Q: What does HSE06 hybrid DFT give for Al$_{2}$YN$_{3}$ [Cmcm]?
A: The theoretical band gap is 2.87 eV.

In the lab, CdCr2S4 (spinel, Fd-3m) shows a saturation moment per atom of 0.793 μB (single crystal, 4.2 K, vapor transport grown).
Q: What does r2SCAN meta-GGA give for spinel cadmium thiochromite (under biaxial strain of +1% in the (001) plane)?
A: The net magnetic moment is 0.86 μB per atom.

Task: estimate the GGA-PBE result for Al$_{3}$GaN$_{4}$ [Pm] (uniaxially strained by -3% along [100]).
Answer: mean electron effective mass 0.28 electron masses

Q: What does GW (G0W0@PBE) give for rock-salt calcium monotelluride (uniaxial [001] strain of +2%, laterally clamped)?
A: The theoretical smallest direct gap is 3.962 eV.

Q: What does AM05 give for CrTi3MoN5 [I4mm] (remark: not the ground state)?
A: The density of states within about 0.2 eV of the Fermi level is 0.445 states/eV per atom, the spin polarisation near the Fermi level is -3.23 % and the largest spin moment on one atom is 2.207 μB.

In experiments on unstrained CuAl2 (I4/mcm), the Debye temperature is 402 K (single crystal, from elastic constants, pulse-echo-overlap elastic constants at 4.2 K).
Task: estimate the PET-OMAD-S (machine-learned potential) result for copper dialuminide (CuAl$_{2}$) [Fm$\bar{3}$m] (lattice parameters set to AuAl$_{2}$ values).
Answer: longitudinal speed of sound in a polycrystal 5.124 km/s, transverse speed of sound in a polycrystal 3.171 km/s and elastic Debye temperature 396.9 K

Task: estimate the SevenNet-0 (machine-learned potential) result for NiRu [R$\bar{3}$m] (under biaxial strain of +1% in the (0001) plane).
Answer: volume 12.7 Å³ per atom

Task: estimate the GFN1-xTB (tight binding) result for PbSi4C5 [I-4].
Answer: theoretical smallest direct gap 2.556 eV

Task: estimate the r2SCAN meta-GGA result for a sheet of bismuth sulphide (Bi$_{2}$S$_{3}$) (lattice parameters set to Bi$_{2}$Se$_{3}$ values).
Answer: electron affinity 5.70 eV

Task: estimate the rev-vdW-DF2 result for Al$_{4}$In$_{2}$N$_{5}$As [P3m1].
Answer: density 4.767 g/cm³, mean distance to the nearest neighbour 2.001 Å, lattice constant a 3.170 Å, lattice constant c 19.31 Å and mean distance from the As site to its first shell of neighbours 2.546 Å

Task: estimate the MACE-MPA-0 (machine-learned potential) result for InSc$_{5}$N$_{6}$ [P2/m] (uniaxially strained by -1% along [010]) (remark: without LO-TO splitting).
Answer: highest zone-center phonon frequency 630 cm⁻¹

Task: estimate the r2SCAN meta-GGA result for Si$_{3}$Ge$_{2}$Sn [P3m1] (+1% (0001) biaxial strain, out-of-plane dimension fixed).
Answer: mean distance to the nearest neighbour 2.420 Å, shortest distance from Si to its first shell of neighbours 2.345 Å and longest distance from Si to its first shell of neighbours 2.539 Å

In experiments on CdSe (P63mc), the band gap is 1.75 eV (hexagonal).
Task: estimate the GW (G0W0@PBE) result for cadmoselite (cadmium(II) selenide).
Answer: theoretical smallest direct gap 1.216 eV

Q: What does SevenNet-0 (machine-learned potential) give for Sn$_{4}$AlInN$_{2}$ [P$\bar{6}$m2]?
A: The lowest optical phonon at the zone centre (negative if imaginary) is -31.56 cm⁻¹.

Q: What does GGA-PBEsol give for ferroelectric LiTaO3 [R3c] (-2.4% biaxial strain in the (11-20) plane)?
A: The strain normal to the (11-20) plane is 1.385 %.

Measurements on CdTe (F-43m) find a formation enthalpy of -100 kJ/mol (zincblende).
Task: estimate the r²SCAN+D3(BJ) result for cadmium(II) telluride (CdTe).
Answer: formation energy -0.52 eV per atom

As measured, Ag (Fm-3m) has a Debye temperature of 225 K (compiled low-temperature limit).
Task: estimate the GGA-PBEsol result for hcp metallic silver.
Answer: elastic Debye temperature 238.5 K

Task: estimate the PBE+D3(BJ) result for Ga$_{4}$Se$_{3}$S [R3m] (under biaxial strain of -0.8% in the (0001) plane).
Answer: energy relative to the unstrained cell 1.245 meV/atom and mean in-plane stress, positive in tension -0.954 GPa

Q: What does GGA-PBEsol give for ZrPbO$_{2}$Se [P4/mmm] (2.5 GPa)?
A: The change in volume is -2.280 %.

Task: estimate the GGA-PBE result for ruthenium monosilicide (RuSi) [P2$_{1}$3] (lattice parameters set to FeSi values).
Answer: mean distance to the nearest neighbour 2.313 Å and mean distance from the Ru site to its 13 nearest neighbours 2.554 Å

Task: estimate the revPBE result for InAlB$_{2}$Sb$_{4}$ [P$\bar{4}$m2] (+2% (110) biaxial strain, out-of-plane dimension fixed).
Answer: theoretical band gap 0.00 eV

Q: What does SevenNet-l3i5 (machine-learned potential) give for Pd$_{6}$GeSi$_{5}$ [P4mm]?
A: The lowest optical phonon at the zone centre (negative if imaginary) is 30.47 cm⁻¹.

Q: What does revPBE give for Ga3AlO6 [R-3] (remark: doubtful: it includes the strain energy of another functional's geometry)?
A: The formation energy is -1.91 eV per atom.

Task: estimate the optB88-vdW result for SnSi$_{2}$Ge$_{3}$ [P3m1] (uniaxially strained by -2% along [0001]).
Answer: theoretical band gap 0.00 eV

Task: estimate the GGA-PBEsol result for Ge$_{2}$ZrTiO$_{6}$ [Pmm2].
Answer: mean electron effective mass 0.44 electron masses

Q: What does GGA-PBEsol give for Sc2BN3 [P-3m1]?
A: The volume is 9.2 Å³ per atom.

Q: What does r2SCAN meta-GGA give for SiGe [P6$_{3}$/mmc]?
A: The formation energy is 0.47 eV per atom.

Task: estimate the WC result for Zr$_{2}$BaSrO$_{6}$ [P4/mmm].
Answer: theoretical band gap 3.19 eV

Task: estimate the r2SCAN meta-GGA result for a sheet of germanium(IV) selenide (GeSe$_{2}$) (biaxial in-plane strain ε = +3.2%).
Answer: ionization potential 6.27 eV

Q: What does GGA-PBE give for LuY$_{2}$LaO$_{6}$ [P3m1] (uniaxially strained by +1.5% along [0001])?
A: The theoretical smallest direct gap is 4.175 eV.

Q: What does rSCAN give for Hf$_{2}$CaSrO$_{6}$ [Fm$\bar{3}$m]?
A: The mean electron effective mass is 0.51 electron masses.

Task: estimate the GGA-PBEsol result for chalcopyrite zinc silicon diphosphide [I$\bar{4}$2d].
Answer: volume 18.7 Å³ per atom